Simulation summary

Calculations on rutile iron(II) fluoride with hybrid DFT (HSE06) yield a cell volume per atom of 12.3 Å³ per atom. Measurements on it find a volume of 12.16 Å³/atom (diffraction). With r²SCAN+D3, we obtain for TlAgSe2 in P-31m a ΔHf of 0.07 eV per atom. Calculations on YNiSi3 in Cmmm with vdW-DF2 yield a ΔHf of -0.44 eV per atom. With revPBE, we obtain for aeschynite-type calcium metatantalate a calculated smallest valence-to-conduction band separation at the same k-point of 3.54 eV. Calculations on ZrSnS3 in Pnma with B3LYP (remark: it relaxed far from the starting structure) yield a calculated smallest valence-to-conduction band separation at the same k-point of 2.45 eV. In experiments on it, the band gap is 1.16 eV (powder, optical measurement). Calculations on chromium tetraphosphide in C2/c with vdW-DF3-opt2 yield an a-axis length of 5.190 Å, a unit cell dimension b of 10.720 Å, a unit-cell parameter c of 5.688 Å and a β of 110.30 deg. In the lab, it shows a = 5.191, b = 10.76, c = 5.771 Å (on the paper's own axes). Calculations on A15 triniobium aluminide in Pm-3n with RPBE yield a ΔHf of -0.19 eV per atom. In experiments on it, the formation enthalpy is -77 kJ/mol (powder, 298 K, Knudsen effusion vapour pressure). With B3LYP, we obtain for bismuth oxyselenide in I4/mmm an a-axis length of 3.933 Å and a unit-cell parameter c of 12.561 Å. In the lab, it shows a = 3.88, c = 12.16 Å (tetragonal layered).